{"formula": "NbScCa2O6", "sg": "P4/mmm", "xc": "mBJ", "calculated band gap [eV]": 2.17}
{"formula": "MgSiN2", "sg": "R3m", "xc": "HSE03", "calculated band gap [eV]": 2.69, "observed": "MgSiN2 (Pna21): band gap 5.6 eV (X-ray emission and absorption)"}
{"formula": "Pd2Mg2LiNaH6", "sg": "P-3m1", "xc": "PBE+SOC", "calculated band gap [eV]": 0.00}
{"formula": "SnSi2Ge3", "sg": "Cc", "case": "-1.5% biaxial strain in the (001) plane", "xc": "HSE06@PBE", "calculated band gap [eV]": 0.89}
{"formula": "GeSb2Se2Te2", "sg": "I-4m2", "xc": "HSE06", "calculated band gap [eV]": 0.00}
{"formula": "Co2SiGe", "sg": "P4/mmm", "case": "+2% uniaxial strain along [110], other dimensions held", "xc": "LDA (VWN)", "calculated band gap [eV]": 0.00}
{"formula": "Sn2STe", "sg": "C2/m", "xc": "HSEsol", "calculated band gap [eV]": 0.00}
{"formula": "Mn2CaSe3", "sg": "P-3m1", "xc": "LDA", "remark": "not the ground state", "calculated band gap [eV]": 0.00}
{"formula": "C15 ZrZn2", "sg": "Fd-3m", "case": "at 6 GPa", "xc": "WC", "calculated band gap [eV]": 0.00, "observed": "ZrZn2 (Fd-3m) at ambient pressure: band gap 0 eV (a metal, no gap)"}
{"formula": "Si2GeO6", "sg": "C222", "case": "+0.8% biaxial strain in the (001) plane", "xc": "HSE06@PBE", "calculated band gap [eV]": 6.55}
{"formula": "ordered Sb2Se1.5Te1.5", "sg": "P2/m", "xc": "PBE+D3(BJ)", "calculated band gap [eV]": 0.00, "observed": "Sb2Se1.5Te1.5 (alloy): optical gap 0.09 eV (optical properties)"}
{"formula": "HfVNbN3", "sg": "Imm2", "case": "on the lattice of HfTiNbN3", "xc": "PBE", "calculated band gap [eV]": 0.00}
{"formula": "LiKH2O2", "sg": "Pm", "case": "-3% isotropic strain within the (100) plane", "xc": "HSE06@PBE", "calculated band gap [eV]": 4.79}
{"formula": "Sn5Ge3Si2", "sg": "Cm", "xc": "HSE06", "calculated band gap [eV]": 0.16}
{"formula": "AlYN2", "sg": "Pm", "case": "constrained to the ScAlN2 lattice", "xc": "PBE", "calculated band gap [eV]": 0.23}
{"formula": "In2Sc2YN5", "sg": "R-3m", "xc": "mBJ", "calculated band gap [eV]": 2.24}
{"formula": "MoW2O9", "sg": "P-3m1", "case": "uniaxial [0001] strain of -0.8%", "xc": "HSE06@PBE", "calculated band gap [eV]": 1.94}
{"formula": "AlAs", "xc": "HSE06", "calculated band gap [eV]": 2.28, "observed": "band gap 2.16 eV (298 K)"}
{"formula": "TaSnS2Se2", "sg": "P3m1", "case": "-2.4% biaxial strain in the (0001) plane", "xc": "LDA", "calculated band gap [eV]": 0.00}
{"formula": "In3Ta2", "sg": "P4/m", "xc": "r2SCAN", "calculated band gap [eV]": 0.00}
{"formula": "AlPtMo6", "sg": "Pm-3", "case": "uniaxial [001] strain of -1%", "xc": "PBEsol", "calculated band gap [eV]": 0.00}
{"formula": "MoTi3Si2C6", "sg": "C2", "case": "+1% isotropic strain within the (001) plane", "xc": "LDA", "calculated band gap [eV]": 0.00}
{"formula": "Al5ScN6", "sg": "R3", "xc": "r2SCAN", "calculated band gap [eV]": 4.42}
{"formula": "ordered Zr1.5Ti0.5N", "sg": "Pm", "case": "+2.4% isotropic strain within the (010) plane", "xc": "PBEsol", "calculated band gap [eV]": 0.00}
{"formula": "Al3Ga2InN6", "sg": "Cm", "xc": "HSE06@PBE", "calculated band gap [eV]": 3.18}
{"formula": "GeSi2", "sg": "P3m1", "xc": "revPBE", "calculated band gap [eV]": 0.64}
{"formula": "LuGa2AlO6", "sg": "Cm", "xc": "PBEsol+D3(BJ)", "calculated band gap [eV]": 2.73}
{"formula": "IrMnCaP2", "sg": "I-4m2", "xc": "LAK", "calculated band gap [eV]": 0.00}
{"formula": "ScAlN2", "sg": "R-3m", "xc": "r2SCAN", "calculated band gap [eV]": 1.16}
{"formula": "Ir3CoGe2Si2", "sg": "P4mm", "xc": "PBEsol", "calculated band gap [eV]": 0.00}
{"formula": "AlGa2N3", "sg": "P3m1", "case": "P3m1 ordered phase, 33% dissimilar pairs", "xc": "r²SCAN+rVV10", "calculated band gap [eV]": 2.87, "observed": "AlGa2N3 (alloy, P63mc): band gap 4.09 eV (film, photoluminescence peak)"}
{"formula": "Cu2LiH6", "sg": "P321", "case": "constrained to the LiAg2H6 lattice", "xc": "RPBE+D3", "calculated band gap [eV]": 0.00}